First-principles data

Q: What does r2SCAN+D3(BJ) give for C7H8P4Te in P21, no. 4?
A: The formation enthalpy is 0.1 eV/atom.

Task: estimate the PBEsol+DMFT result for HfCrRuAl in F-43m (+0.8% biaxial strain in the (111) plane).
Answer: maximum long-time d-shell magnetic moment in the paramagnetic phase 3.108 μ_B and highest instantaneous on-site magnetic moment of the d electrons 3.398 μ_B

Q: What does PBEsol give for TaNbRh6 in P4/mmm?
A: The computed Eg is 0.0 eV.

Q: What does SevenNet-l3i5 (machine-learned potential) give for Li4MnPd5 in P4/mmm, no. 123 (remark: not the ground state)?
A: The lowest zone-center optical phonon frequency (negative if imaginary) is 55.53 cm^-1.

Task: estimate the r2SCAN result for SrFeCr2O8 in P-3m1, no. 164 (-1% uniaxial strain along [11-20]).
Answer: a 5.413 angstrom, cell parameter along the c axis 6.770 angstrom, density ρ 3.658 g/cm³, average nearest-neighbor distance 1.755 angstrom, shortest O nearest-neighbour distance 1.622 angstrom and longest O bond length in the first coordination shell 1.664 angstrom

Q: What does r2SCAN give for MgPb3S4 in R-3m, no. 166?
A: The mean atomic volume is 24 Å3/atom.

Task: estimate the r2SCAN+rVV10 result for C4Br2F6Te in C2/c, no. 15 (at 3 GPa).
Answer: hole effective mass mh* harmonically averaged over directions 1.597 m_e

Q: What does WC give for CrFe3 in Pm-3n, no. 223 (remark: doubtful)?
A: The DOS near EF (about ±0.2 eV) is 0.795 states/eV per atom, the spin polarization P close to the Fermi level is -41.69 % and the largest atomic spin magnetic moment is 2.299 μ_B.

Task: estimate the LDA result for Co3Ga in I4/mmm, no. 139.
Answer: DOS near EF (about ±0.2 eV) 1.599 states/eV per atom, mean carrier speed at the Fermi energy 1.886 10⁵ m/s, spin polarization P close to the Fermi level -64.64 % and largest atomic spin magnetic moment 1.383 μ_B

Task: estimate the r2SCAN result for Ba3SrTa2O9 in P63/m (at 3 GPa).
Answer: computed Eg 4.6 eV

Q: What does r2SCAN give for SrPd2CdAl in I-4m2, no. 119?
A: The mean atomic volume is 22 Å3/atom.

Q: What does HSE06 give for PbHg3SSe3 in P3m1, no. 156 (-1.5% biaxial strain in the (0001) plane)?
A: The computed Eg is 0.7 eV.

Q: What does PBEsol give for IrPt12Ga3 in P4/mmm, no. 123?
A: The density ρ is 19.24 g/cm³, the average nearest-neighbor distance is 2.740 angstrom, the a is 3.902 angstrom, the cell parameter along the c axis is 15.54 angstrom and the mean distance between the platinum site and the 12 closest atoms is 2.756 angstrom.

Task: estimate the SevenNet-l3i5 (machine-learned potential) result for CsKSF6 in P312.
Answer: formation enthalpy -2.1 eV/atom

Q: What does MACE-MPA-0 (machine-learned potential) give for layered lithium chromite in R-3m, no. 166 (-0.8% uniaxial strain along [0001]) (remark: not the ground state)?
A: The strain energy is 0.315 meV atom⁻¹ and the tension-positive uniaxial stress is -1.335 GPa.

Task: estimate the r2SCAN result for Cr4CoNiB4 in Pmmm, no. 47 (-1% biaxial strain in the (100) plane).
Answer: longest Co bond length in the first coordination shell 1.989 angstrom and out-of-plane strain ε⊥ for the (100) orientation 0.943 %

Q: What does rMS-RPBEl give for Cu2Ag in I4/mmm, no. 139?
A: The DOS near EF (about ±0.2 eV) is 0.289 states/eV per atom and the mean carrier speed at the Fermi energy is 10.25 10⁵ m/s.

Q: What does PBEsol give for MgLaCuAsP in Cm?
A: The computed Eg is 0.4 eV.

Task: estimate the PBEsol result for BaCuO2 (barium cuprate) in Cmmm, no. 65 (+1.6% uniaxial strain along [010]).
Answer: strain energy 2.553 meV atom⁻¹ and tension-positive uniaxial stress 3.412 GPa

Task: estimate the r2SCAN+D3(BJ) result for V2Sn3Se10 in P-3m1, no. 164 (at 4 GPa).
Answer: DOS near EF (about ±0.4 eV) 0.372 states/eV per atom, spin polarization P close to the Fermi level 72.89 % and largest atomic spin magnetic moment 1.567 μ_B

Q: What does r2SCAN give for Sr3Lu2O5Te in P4/mmm, no. 123?
A: The mean atomic volume is 19 Å3/atom.

Q: What does PBEsol+SOC give for FeNi4Cu2 in C2/m, no. 12?
A: The DOS near EF (about ±0.2 eV) is 0.981 states/eV per atom, the largest atomic spin magnetic moment is 2.685 μ_B and the largest absolute orbital contribution to an atom's magnetic moment is 0.045 μ_B.

Task: estimate the MACE-MPA-0 (machine-learned potential) result for Ir8Ga in I4/mmm.
Answer: C44 184.5 GPa, isotropic Poisson ratio (VRH) 0.313, polycrystalline longitudinal sound velocity 5.303 km s⁻¹, S-wave velocity of the polycrystalline material 2.766 km s⁻¹ and elastic-constant Debye temperature TD 378.4 K

Q: What does PBEsol give for ThCuPO in P4/nmm, no. 129 (+2% biaxial strain in the (110) plane)?
A: The reflectance (589 nm) is 44.26 %, the refractive index n (λ = 589 nm) is 4.399, the 589 nm extinction coefficient is 1.556, the refractive index n (λ = 193 nm) is 2.251 and the 193 nm extinction coefficient is 2.246.

Task: estimate the HSE06 result for Ag3Rh3Co6Al4 in Cm, no. 8.
Answer: total magnetic moment per atom 0.7 μB/atom

Experimentally, WP2 (Cmc21) has a band gap of 0 eV (a metal, no gap).
Task: estimate the HSE06 result for WP2 in Cmc21.
Answer: computed Eg 0.0 eV

Task: estimate the r2SCAN+D4 result for C6H8N2O2 in P21/c, no. 14 (+2.4% biaxial strain in the (001) plane).
Answer: hole effective mass mh* harmonically averaged over directions 3.036 m_e

Task: estimate the r2SCAN result for TiCu3 in Pm-3m, no. 221 (on the lattice of TiPd3).
Answer: DOS near EF (about ±0.2 eV) 1.276 states/eV per atom, mean carrier speed at the Fermi energy 2.615 10⁵ m/s, spin polarization P close to the Fermi level 47.47 %, C12 82.11 GPa, C44 26.42 GPa and largest atomic spin magnetic moment 1.151 μ_B

Task: estimate the PBEsol+DMFT result for TaMoN in P4/nmm, no. 129.
Answer: maximum long-time d-shell magnetic moment in the paramagnetic phase 0.046 μ_B, highest instantaneous on-site magnetic moment of the d electrons 1.709 μ_B and mass enhancement factor 1.052

Q: What does SevenNet-0 (machine-learned potential) give for CsAgCdSe2 in I-4m2, no. 119?
A: The arithmetic mean of the Voigt and Reuss shear moduli is 6.69 GPa, the Young's modulus E in the Hill approximation is 17.37 GPa, the C11 is 28.79 GPa, the C12 is 7.30 GPa, the C13 is 9.16 GPa and the C33 is 21.12 GPa.

Q: What does PBEsol give for SrYMg4Pt2 in Amm2, no. 38 (-1% uniaxial strain along [100])?
A: The mean atomic volume is 22 Å3/atom.

Q: What does LDA give for SrMoO3 in Imma?
A: The computed Eg is 0.0 eV.